Computed values

BiClTe (P63mc, no. 186) / HSE06 / energy of formation -0.62 eV/atom; vs observed: formation enthalpy -165 kJ/mol (give or take 0.023, at 298 K, from vapour pressures)
rhombohedral Br3Cr / r2SCANh / energy of formation -1.16 eV/atom; vs observed: formation enthalpy -1.121 eV/atom (298.15 K)
Sr2Nb2O7 (Cmc21) / HSEsol / theoretical least direct gap 4.27 eV; vs observed: band gap 4.1 eV ((110) layered perovskite)
B5CdK3O10 (P21/c, no. 14) / PBEsol (remark: it relaxed far from the starting structure) / lattice constant a 7.565 Å / lattice constant b 19.291 Å / lattice constant c 8.434 Å / cell angle β 118.52 degrees